| Crystal | Space group | Theory | Average volume per atom [Å³ per atom] | measured |
|---|---|---|---|---|
| YbAgIn2 | Cmcm | r²SCAN | 23.5 | - |
| rhombohedral In2O3 | R-3, No. 148 | r²SCAN | 13.5 | In2O3 (R-3c): volume 12.61 Å³/atom (diffraction) |
| Cu3AlTe4 | I-42m | BEEF-vdW | 27.6 | - |
| monoclinic GeTe2 | C2/c, No. 15 | r²SCAN | 38.1 | - |
| ZrTi2V6Mn3 | Immm | HSE | 13.5 | - |
| Au6Sn2Bi3Sb | Amm2 | GGA-PBEsol | 23.8 | - |
| cubic PtZr3 | Pm-3n, No. 223 | r2SCAN-L | 20.3 | - |
| Pd6AuSn | P-6m2 | GGA-PBEsol | 15.4 | - |